Simulation summary

Bi2InTe3Cl3 in P31m by r2SCAN+rVV10 → atomic volume 31.8 Å³/atom
TeSeO4 in P2_1, No. 4 by r2SCAN+rVV10 → atomic volume 14.5 Å³/atom [lab value: TeSeO4 (P1): volume 15.14 Å³/atom (diffraction)]